DFT results

According to PBEsol, MgBeO2 (P3m1) has a cell volume per atom of 9.4 A^3/atom. At the PBEsol+D3(BJ) level, cubic indium mononitride (F-43m, cubic) shows a cell volume per atom of 15.2 A^3/atom. In the lab, InN (P63mc) shows a volume of 15.39 Å³/atom (diffraction). At the PBEsol level, trigonal ordered Cd0.5Hg0.5S0.5Te0.5 (P3m1, trigonal) shows a cell volume per atom of 29.4 A^3/atom. According to MACE-MPA-0 (machine-learned potential), monoclinic Zn2Mg5O7 (C2/m, monoclinic) has a cell volume per atom of 9.8 A^3/atom. At the LDA level, 6H-cadmium diiodide (P3m1, trigonal) shows a cell volume per atom of 33.4 A^3/atom. Experiment gives CdI2 (R-3m) a volume of 35.47 Å³/atom (diffraction). At the WC level, cubic gallium(III) antimonide shows a cell volume per atom of 28.5 A^3/atom. According to PBEsol, orthorhombic Sn4AuPt3La2 (Amm2, orthorhombic) has a cell volume per atom of 22.7 A^3/atom. According to PBEsol, orthorhombic Cd3Ir3Th2La (Amm2, orthorhombic) has a cell volume per atom of 21.9 A^3/atom. At the PET-MAD-S 1.6 (machine-learned potential) level, sulvanite-type copper vanadium selenide shows a cell volume per atom of 22.0 A^3/atom. According to PBEsol, monoclinic ordered In0.6Al0.4P0.6As0.4 (Cm, monoclinic) has a cell volume per atom of 24.2 A^3/atom. At the PBE level, orthorhombic Ga2Al3YN6 (Pmm2, orthorhombic) shows a cell volume per atom of 10.1 A^3/atom. According to PBE, rhombohedral potassium lutetium sulfide (R-3m, rhombohedral) has a cell volume per atom of 25.2 A^3/atom. Experimentally, it has a volume of 24.61 Å³/atom (301 K, diffraction). According to PET-MAD-S 1.6 (machine-learned potential), orthorhombic dicesium trisulfide (Cmc21, orthorhombic) has a cell volume per atom of 34.8 A^3/atom. As measured, it has a volume of 34.21 Å³/atom (diffraction). At the PBEsol level, orthorhombic HgCd2F6 (Immm, orthorhombic) shows a cell volume per atom of 13.5 A^3/atom. At the r2SCAN level, orthorhombic NbTiB2 (Amm2, orthorhombic) shows a cell volume per atom of 11.0 A^3/atom. At the MACE-MPA-0 (machine-learned potential) level, tetragonal AlRu2Ta (P4/mmm, tetragonal) shows a cell volume per atom of 14.8 A^3/atom. According to PBE, cubic nickel (Fm-3m, cubic) has a cell volume per atom of 10.9 A^3/atom. In experiments on Ni (Fm-3m), the volume is 10.94 Å³/atom (293 K, diffraction). At the PBE level, CsKSnCl6 (F-43m) shows a cell volume per atom of 32.1 A^3/atom. According to MACE-MPA-0 (machine-learned potential), monoclinic AlMg (P2/m, monoclinic) has a cell volume per atom of 19.6 A^3/atom. According to PBE, monoclinic ordered Hg0.5Zn0.5Se0.5Te0.5 (Cm, monoclinic) has a cell volume per atom of 30.0 A^3/atom. At the rVV10 level, tetragonal CdAgSb3 (I4mm, tetragonal) shows a cell volume per atom of 27.2 A^3/atom. At the PBEsol level, monoclinic Co3Ti2HfGe2Si (Pm, monoclinic) shows a cell volume per atom of 13.5 A^3/atom. At the PET-OMat-S (machine-learned potential) level, Fe2CoPt (Immm) shows a cell volume per atom of 12.8 A^3/atom. According to PET-OMAD-S (machine-learned potential), tetragonal Ga2PN (P-4m2, tetragonal) has a cell volume per atom of 15.3 A^3/atom.